{"compound": "KH2PO4", "space_group": "Fdd2", "observed": "KH2PO4 (phase not stated): density = 2.338 g/cm³ (tetragonal)", "method": "r2SCAN+rVV10", "D_calc [g/cc]": 2.41, "E_compound − E_competing phases [meV/atom]": -25, "E_coh per atom [eV per atom]": 4.57}
{"compound": "rhombohedral rubidium copper fluoride RbCuF6", "space_group": "R-3m", "method": "DFT (r2SCAN)", "V/N [A^3/atom]": 15}
{"compound": "tetragonal sodium manganese arsenide NaMnAs", "space_group": "P4/nmm", "method": "DFT (r2SCAN)", "magnetic moment per atom [μB/atom]": 0.0}
{"compound": "Sr3CuZnP3", "space_group": "R3", "method": "hybrid DFT (HSE06)", "calculated smallest direct gap [eV]": 1.17}
{"compound": "monoclinic beryllium aluminum vanadium nitride Be2AlVN4", "space_group": "Pc", "method": "DFT (r2SCAN)", "V/N [A^3/atom]": 9}
{"compound": "triclinic CrWI2Cl4", "space_group": "P-1", "method": "r2SCAN+U", "V/N [A^3/atom]": 32}
{"compound": "LiCrVCl6", "space_group": "P-31c", "method": "DFT (PBE)", "ΔEf [eV per atom]": -1.3}
{"compound": "cubic Sc-Ti-Nb compound ScTi2Nb", "space_group": "Fm-3m", "method": "DFT (PBE)", "ΔEf [eV per atom]": 0.1}
{"compound": "vacancy-ordered double perovskite Rb2TeCl6", "space_group": "Fm-3m", "method": "diffusion Monte Carlo on cohesion (with LDA's fixed nodes, against r2SCAN+rVV10)", "DMC correction to E_coh [eV per atom]": -0.14}
{"compound": "C15 TaV2", "space_group": "Fd-3m", "method": "DFT (PBE)", "D_calc [g/cc]": 10.36, "E_coh per atom [eV per atom]": 6.41, "N(EF) [per eV per atom]": 1.80}
{"compound": "cubic Mg-Ir-Ga compound MgIrGa2", "space_group": "Fm-3m", "method": "DFT (PBE)", "ΔEf [eV per atom]": -0.3}
{"compound": "orthorhombic magnesium beryllium nitride MgBe2N2", "space_group": "Fddd", "observed": "MgBe2N2 (P-3m1): volume = 7.70 Å³/atom (diffraction)", "method": "DFT (PBE)", "V/N [A^3/atom]": 8}